NiRb₂Te₂ (Immm) by RPBE (remark: doubtful) -> hole effective mass mh* harmonically averaged over directions 3.138 m₀
MoW₅NbTa (R3m), biaxial ε∥ = +1.6%, (0001) plane by SevenNet-l3i5 (machine-learned potential) -> atomic volume 16.7 A^3/atom
AuLuSSe (I4₁md) by r²SCAN -> density of states within about 0.2 eV of the Fermi energy 0.194 states/eV per atom
NiPtGe (Pm) by MS2 (remark: doubtful: it includes the strain energy of another functional's geometry) -> E_f -0.30 eV/atom
CdCl2-type CdBr₂ by DFT-LDA -> atomic volume 26.0 A^3/atom
TiS₂ (P6₃/mmc) by PBE+D3(BJ) -> total energy with respect to the Fd3̄m structure 133.9 meV atom⁻¹
MoZrN₂ (R3̄m) by SevenNet-l3i5 (machine-learned potential) -> min. optical phonon freq. at Γ (imag. as negative) -182.2 cm^-1
TiZrGe₂ (Pmma), +4.5% shear deformation between [010] and [001] by DFT-LDA -> calculated band gap Eg 0.00 eV
CTi₂O₆ (C2) by MACE-MPA-0+D3(BJ) (machine-learned potential) -> bulk elastic modulus 35 GPa
alpha-GeTe by PBE0@PBE -> calculated band gap Eg 1.10 eV; vs experimental value: optical gap 0.8 eV (crystalline, approximate absorption edge, probably Burstein-shifted above the true gap)
ReSSe, sheet, on the lattice of WSSe by r²SCAN (remark: doubtful) -> E_vac − EF 4.05 eV
SnMn₃N (R3̄m), biaxial ε∥ = +0.8%, (0001) plane by optB88-vdW -> calculated band gap Eg 0.00 eV
ZnMgF₄ (Cmmm), +1.6% [010] uniaxial strain by GGA-PBE -> E(ε) − E(0) 1.345 meV atom⁻¹, longitudinal stress in uniaxial tension (+) or compression (−) 2.399 GPa
CuO (Cmce), biaxial ε∥ = +1.2%, (001) plane by rev-vdW-DF2 -> atomic volume 10.5 A^3/atom; vs experimental value: unstrained CuO (C2/c): volume 9.85 Å³/atom (diffraction)
AuCsC₂N₂ (R3̄) by HSE06@PBE -> calculated minimum direct band gap 4.312 eV
Al₂Cu₃Ni₂ (R3m) by GGA-PBEsol -> density of states within about 0.2 eV of the Fermi energy 0.483 states/eV per atom
Al₃ScO₆ (R3̄), in the GaAl₃O₆ lattice by HSE03 -> calculated band gap Eg 7.08 eV
HfSnSiO₆ (P2), -3% [010] uniaxial strain by GGA-PBEsol -> conduction-band effective mass 0.80 m₀
LiCoSc2 (Fm-3m) by r²SCAN (remark: doubtful: differences from other cells or methods may come from unequal k-meshes, smearings or other settings; without LO-TO splitting) -> ω_max(Γ) 421 cm^-1
n = 2 Ruddlesden–Popper Ti₂Sr₃O₇ by HSE -> calculated minimum direct band gap 3.703 eV
Tl₂BrI (P4/mmm) by GGA-PBE -> elastic stiffness constant C13 5.50 GPa, elastic stiffness constant C33 33.33 GPa, elastic stiffness constant C44 3.24 GPa
Ru₂LaKSe₆ (P4/mmm) by BLYP -> magnetization M 0.19 μ_B/atom
NbHfN₂ (P6̄m2), biaxial ε∥ = +0.5%, (0001) plane by GGA-PBE -> εzz (z normal to the (0001) plane) -0.257 %
W2IrPt (Pmm2), +1% uniaxial strain along [010] by r²SCAN -> density of states within about 0.2 eV of the Fermi energy 0.456 states/eV per atom, mean Fermi velocity ⟨vF⟩ 5.780 10⁵ m/s, E(ε) − E(0) 2.534 meV atom⁻¹, longitudinal stress in uniaxial tension (+) or compression (−) 5.502 GPa